We ran rev-vdW-DF2 on ReTiS2Se2 (P3m1) and found that its volume is 19.6 Å^3/atom.
When IrCo3 (P-6m2) is calculated with DFT (PBE), the volume is 12.1 Å^3/atom.
When Ca2LaGeP (P4mm) is calculated with DFT (PBEsol), the volume is 31.6 Å^3/atom.
When MgNiZn (Imma) (at 3 GPa) is calculated with DFT (PBEsol), the volume is 13.7 Å^3/atom.
We ran DFT (LDA) on Ta2O5 (Pmm2) (-1.6% biaxial strain in the (001) plane) and found that its volume is 11.9 Å^3/atom. In the lab, unstrained Ta2O5 (Pmmm) shows a volume of 12.73 Å³/atom (diffraction).
We ran DFT (PBEsol) on CoNi2Si6 (P-3m1) and found that its volume is 12.7 Å^3/atom.
We ran PET-OMat-S (machine-learned potential) on Sc4GaN5 (C2/m) (+2% biaxial strain in the (100) plane) and found that its volume is 11.6 Å^3/atom.
When B2 NiMn (Pm-3m) (at 8 GPa) is calculated with DFT (PBEsol), the volume is 11.3 Å^3/atom. When NiMn (Pm-3m) at ambient pressure is measured, the volume is 13.23 Å³/atom (diffraction).